First-principles data

LAK gives ordered Zr0.5Ti0.5O2 (Cmmm) (+0.8% biaxial strain in the (100) plane) a calculated electronic band gap of 2.7 eV. As measured, unstrained Zr0.5Ti0.5O2 (alloy, Pbcn) has a band gap of 3.65 eV (diffuse reflectance at room temperature).

PET-OMat-S (machine-learned potential) predicts that AlP (Pa-3) has a cell volume per atom of 19 Å³ per atom.

DFT-r2SCAN predicts that ordered Si0.75Ge0.25O2 (Pmmm) (+1.5% uniaxial strain along [100]) has a longest center-to-vertex distance in the O coordination polyhedron of 1.877 Å and an average transverse strain of -0.450 %.

DFT-PBEsol predicts that Fe2PdNi (P3m1) (at 5 GPa) has a DOS near E_F (about ±0.2 eV) of 0.959 states/eV per atom, a ⟨v_F⟩ of 2.956 10⁵ m/s and an electron spin polarization in an energy window around E_F of -59.72 %.